Calculated properties

Crystal  Symmetry  System  Method  Remark  Result  expt.
monoclinic Nb$_{2}$TiVO$_{8}$  Cm, monoclinic  +1.5% [010] uniaxial strain, lateral dimensions fixed  MACE-MPA-0 (machine-learned potential)  -  energy relative to the unstrained cell 2.163 meV/atom; uniaxial stress, positive in tension 3.356 GPa  -
TlO4Cl  F-43m  +3% biaxial strain in the (001) plane, other dimensions held  HSE06  -  theoretical band gap 6.15 eV  -
cubic BaF$_{2}$  -  -1% equibiaxial strain in (110)  PW91  without LO-TO splitting  top optical phonon 245 cm-1  unstrained BaF2 (fluorite, Fm-3m): highest zone-centre phonon 240.9 cm⁻¹ (single crystal, 300 K, Raman spectroscopy)
cubic ordered SnSe$_{0.75}$S$_{0.25}$  Pm$\bar{3}$m, cubic  lattice fixed to that of Pb$_{4}$Se$_{3}$S  PBE  -  theoretical band gap 0.00 eV  unstrained SnSe0.75S0.25 (alloy, Pnma): band gap 0.94 eV (300 K)